DFT results

In$_{2}$PbFeCl$_{6}$ [No. 148] by MACE-MPA-0 (machine-learned potential) → bulk modulus K 26 GPa
TaZrTi$_{2}$O$_{8}$ [No. 89] by DFT (LDA) → magnetization M 0.08 μ_B/atom
Ta$_{2}$CrZn [No. 123] by MS-PBEl → cell volume per atom 15.1 Å³ per atom
SrBaBi [I4/mmm] by LAK → calculated E$_{g}$ 0.00 eV
Ni$_{2}$RhAl$_{3}$ [No. 156] by DFT (PBEsol) (remark: without LO-TO splitting) → maximum zone-center phonon frequency (no LO-TO splitting) 376 1/cm
Li2O [Pnma] by MACE-MPA-0 (machine-learned potential) → cell volume per atom 8.1 Å³ per atom; vs expt.: Li2O (Fm-3m): volume = 8.22 Å³/atom (diffraction)
PdAl$_{2}$ [No. 225], -1.5% (110) biaxial strain, out-of-plane dimension fixed by HSE12s → calculated E$_{g}$ 0.00 eV
NbMoCo [No. 10] by DFT (r2SCAN) (remark: doubtful: it includes the strain energy of another functional's geometry) → configurational energy (I4mm ordering taken as zero) 77.02 meV/atom
ZrFe$_{2}$Sn [No. 225] by DFT (PBEsol) → Hill shear modulus 106.8 GPa, VRH-averaged elastic modulus E 269.7 GPa, elastic stiffness coefficient c$_{11}$ 334.9 GPa, elastic stiffness coefficient c$_{12}$ 117.0 GPa, elastic stiffness coefficient c$_{44}$ 105.3 GPa, Poisson's ratio (Voigt–Reuss–Hill average) 0.263
In$_{2}$HfBr$_{2}$I$_{4}$ [No. 12], (100) biaxial strain, ε = -3% by HSE12s → calculated direct band gap 2.804 eV
Ta$_{4}$CoAl$_{3}$ [No. 8] by hybrid DFT (HSE06) → formation enthalpy -0.22 eV/atom
Cs$_{2}$GeClBr$_{5}$ [No. 107] by DFT (r2SCAN) → cell volume per atom 34.6 Å³ per atom
MnFe$_{3}$Co$_{2}$Ni$_{2}$ [No. 38], under 10 GPa pressure by PBEsol+DMFT → calculated E$_{g}$ 0.00 eV
Hf3SnS5Se3 [P3m1] by PET-OMAD-S+D3(BJ) (machine-learned potential) → cell volume per atom 21.5 Å³ per atom
ScAgTe$_{2}$ [No. 156] by DFT (LDA) → calculated direct band gap 0.764 eV
FeB-type zirconium monogermanide, under 8 GPa pressure by OFR2 → density of electronic states g(E) within roughly 0.2 eV on either side of the Fermi level 0.225 states/eV per atom
C$_{2}$H$_{9}$N$_{4}$O$_{4}$P [No. 9], under 2 GPa pressure by HSE06+D3 → cell volume per atom 8.2 Å³ per atom; vs expt.: C2H9N4O4P (Cc) at ambient pressure: volume = 9.31 Å³/atom (293 K, diffraction)
SrCaAl$_{2}$O$_{5}$ [No. 8] by DFT (r2SCAN) → average electron effective mass 0.48 m₀
FeCoIn [P63/mmc] by DFT (LDA) → magnetization M 1.15 μ_B/atom
BaSc$_{2}$Te$_{4}$O$_{12}$ [No. 2] by MACE-MPA-0 (machine-learned potential) → Hill shear modulus 16.20 GPa, VRH-averaged elastic modulus E 42.12 GPa, Poisson's ratio (Voigt–Reuss–Hill average) 0.300, longitudinal sound velocity v$_{l}$ (polycrystalline) 3.523 km/s, shear sound speed (polycrystalline) 1.884 km/s, θ$_{D}$ from elastic constants 240.0 K
InWN$_{3}$ [No. 26], (001) biaxial strain, ε = +3% by DFT (PBEsol) (remark: doubtful) → unit cell dimension a 3.677 Å
Sr$_{2}$RuPt$_{3}$Si$_{4}$ [No. 115] by r²SCAN+rVV10 → calculated E$_{g}$ 0.00 eV
NaAs$_{3}$O$_{4}$I$_{2}$ [No. 38], under 4 GPa pressure by MACE-MPA-0 (machine-learned potential) → cell volume per atom 16.8 Å³ per atom
SrNS$_{4}$ [No. 2] by hybrid DFT (HSE06) → calculated direct band gap 1.349 eV